Simulation summary

| Compound | Space group | System | Functional | Result | experimental value |
|---|---|---|---|---|---|
| rocksalt lanthanum monoselenide | Fm-3m | - | Meep, on r2SCAN | WGP ER (λ = 365 nm) 2.8 dB; transmission of the wire grid at 365 nm 82 % | - |
| orthorhombic Mg$_{3}$MoN$_{4}$ | Pmn2$_{1}$ | - | r²SCAN | maximum thickness-extensional electromechanical coupling k_t² 10.5 %; maximum longitudinal piezoelectric strain coefficient 15.3 pC/N; maximum longitudinal piezoelectric stress coefficient 1.33 C m⁻²; largest transverse piezoelectric stress coefficient e$_{31}$,f of a film clamped in plane 1.30 C m⁻²; piezoelectric voltage coefficient g$_{33}$ along the direction of its maximum 125.3 mV m/N; maximum energy harvesting figure of merit e$_{31}$,f²/ε 15.7 GPa | - |
| rhombohedral Ba$_{3}$Ru$_{2}$O$_{9}$ | R-3c | - | r²SCAN | lowest plasma energy E$_{p}$ over electric-field directions 0.52 eV; E$_{p}$,mid/E$_{p}$,max of the three principal plasma energies 0.36; total solar absorptance of a smooth, flat surface 77 %; daylight transmittance at a film thickness of 10 nm 68 %; localised surface plasmon Q factor (−ε$_{1}$/ε$_{2}$) for 633 nm light 0.00; reflectance at 633 nm 22 % | - |
| ilmenite CdTiO3 | R-3 | - | HSE06+D3 | calculated VBM–CBM gap 4.8 eV | CdTiO3 (R-3): band gap 4.03 eV (film, 174.85 nm, UV-Vis transmission) |
| monoclinic KScSi$_{2}$O$_{6}$ | C2/c | - | r²SCAN | elastic shear modulus 69 GPa; E 173 GPa | - |
| orthorhombic BiMoO$_{4}$ | Cmcm | - | r²SCAN | cutoff MFP giving half of the total lattice thermal conductivity at 300 K by the BTE with the r2SCAN meta-GGA 6.3 nm; Γ$_{4ph}$/Γ$_{total}$ of heat-carrying phonons at 300 K (r2SCAN, BTE) 16.7 % | - |
| rhombohedral CaLu$_{2}$Co$_{9}$(02-21) surface | R-3m | - | r²SCAN | surface energy γ 1.8 J/m² | - |
| monoclinic SrZrGeO$_{5}$ | C2/c | - | HSE06 | ΔH$_{f}$ -2.9 eV per atom | - |
| trigonal CdAs$_{2}$ (cadmium diarsenide) | P-3m1 | - | r2SCAN+D4 | mean atomic volume 22 Å³ per atom | - |
| KYGeS4 | P21 | - | HSE06 | ΔH$_{f}$ -1.4 eV per atom | - |
| HfTe4 | P4/mcc | (210) surface | r²SCAN | surface energy γ 0.2 J/m² | - |
| manganosite (manganous oxide) | - | - | r2SCAN+rVV10 | magnetization M 0.0 Bohr magnetons per atom | - |
| MnAu2 | I4/mmm | - | r²SCAN | mean atomic volume 17 Å³ per atom | - |
| spinel cobalt ferrite | - | start: r²SCAN+U | G₀W₀@r2SCAN+U | r²SCAN+U-based G₀W₀ fundamental band gap 1.76 eV; smallest same-spin direct gap from G0W0 on top of r²SCAN+U 2.78 eV; conduction-band-edge exchange splitting Δ$_{ex}$ (G₀W₀/r²SCAN+U) 2.14 eV; valence band edge spin splitting (G0W0 on r2SCAN+U) 1.02 eV | - |
| cubic ordered ZnTe$_{0.75}$Se$_{0.25}$ | P-43m | - | r2SCAN+rVV10 | ΔH$_{f}$ -0.6 eV per atom | - |
| tetragonal LaZn$_{2}$PN$_{4}$(101) surface | I-42m | - | r2SCAN+rVV10 | surface energy γ 1.8 J/m² | - |